- rh-indium sesquioxide, (0001) surface, 7.3 Å film: HSE06@PBE computed band gap 3.01 eV [observed: bulk In2O3 (corundum type, R-3c): band gap = 3.0 eV (approximate)]
- ZnO (zinc(II) oxide), (110) film, about 9 Å thick, with Mg for the outermost Zn: LDA computed band gap 0.68 eV
- monoclinic Mg2 Pd1 Pt1 in C2/m, (010) surface, 6.0 Å film: PBE computed band gap 0.00 eV
- rhombohedral O3 Se1 Sn2 in R-3m: HSE06@PBE computed band gap 2.63 eV
- trigonal Al2 In1 Sb3 in P3m1: PBE computed band gap 0.50 eV
- trigonal Rb$_{2}$SnF$_{6}$ (rubidium hexafluorostannate(IV)) in P-3m1, (10-10) surface, 21.4 Å film: PBE0@PBE computed band gap 8.20 eV
- monoclinic HfSe$_{2}$ (hafnium(IV) selenide) in P2$_{1}$/c, (001) surface, 13.2 Å film: HSE06@PBE computed band gap 1.81 eV [observed: bulk HfSe2 (1T): band gap = 1.1 eV (indirect)]
- Mo2 S3 Se1, sheet: PBEsol computed band gap 1.75 eV
- rhombohedral Hf1 O3 Sn1 in R-3: HSE06@PBE computed band gap 3.11 eV
- orthorhombic Ge1 Sc2 Se2 Te2 in Imm2, (010) surface, 8.7 Å film: PBE computed band gap 0.68 eV
- monoclinic Ga2 S1 Se1 in C2/m, sheet, 2 layers: HSE06@PBE computed band gap 2.60 eV
- orthorhombic HfSiO$_{4}$ (hafnium orthosilicate) in Cmmm: r²SCAN computed band gap 2.51 eV [observed: HfSiO4 (amorphous): band gap = 6.0 eV]
- V2MoO8 in Cm, sheet, 1 layer: LDA computed band gap 1.11 eV
- hexagonal BN (boron nitride) in P-6m2, sheet, 2 layers: PBE0 computed band gap 6.39 eV [observed: BN (P-6m2): optical gap = 5.83 eV (film, 1 layer, UV-vis absorption)]
- monoclinic Bi4 Cl1 O4 P1 in C2/m, (010) surface, 5.7 Å film: PBEsol computed band gap 0.00 eV
- rhombohedral Hf3 S5 Se1 in R3, sheet, 3 layers: r²SCAN+D3(BJ) computed band gap 1.41 eV [observed: bulk Hf3 S5 Se1 (alloy, P-3m1): band gap = 1.73 eV (300 K, optical absorption edge)]
- rhombohedral Al2 Ga1 In2 P5 in R3m, (11-20) surface, 8.0 Å film: HSE06+D3(BJ) computed band gap 2.10 eV
- tetragonal Ba3 O2 Pb1 Sn1 Sr3 in P-4m2: PBE computed band gap 0.00 eV
- LiCrRu2 in Fm-3m, (110) surface, 4.1 Å film: LDA (remark: doubtful) computed band gap 0.00 eV
- TiNbGe4 in F222: WC computed band gap 0.00 eV
- orthorhombic Hf3 O8 Ti1 in Immm: HSEsol computed band gap 4.23 eV
- Y3BiO4Cl4, sheet: HSE06@PBE computed band gap 4.92 eV
- GaAl5P2As4 in Cm, (010) surface, 18.0 Å film: HSE06@PBE computed band gap 1.65 eV
- tetragonal C1 Ge2 Si3 in I-4m2, (100) surface, 7.3 Å film, hydrogen-capped: PBEsol computed band gap 0.35 eV
- cubic As1 Ba3 N1 in Pm-3m: HSEsol computed band gap 0.66 eV
- L12 trinickel silicide, (111) surface, 6.1 Å film: PBE computed band gap 0.00 eV [observed: bulk Ni3Si (Pm-3m): band gap = 0 eV (metallic, no gap)]
- orthorhombic C1 Hf2 Si1 in Pmn2$_{1}$, (100) surface, 8.0 Å film: r²SCAN computed band gap 0.00 eV
- gamma-titanium monoaluminide, (110) surface, 8.0 Å film: PBE computed band gap 0.00 eV [observed: bulk TiAl (phase not stated): band gap = 0 eV (metallic, no gap)]
- Al6SbPAs4 in Cm: HSE03 computed band gap 1.81 eV
- orthorhombic Mg1 O4 Zn3 in Amm2: PBE computed band gap 1.30 eV [observed: Mg0.25Zn0.75O (alloy, wurtzite, P63mc): band gap = 3.8 eV (film, 300 K, optical absorption)]
- tetragonal Hf1 O8 Ti2 Zr1 in I-4: B3LYP+D3(BJ) computed band gap 5.10 eV
- orthorhombic FeB (iron monoboride) in Cmcm, (001) surface, 7.4 Å film: PBE computed band gap 0.00 eV [observed: bulk FeB (Pnma): band gap = 0 eV (a metal, no gap)]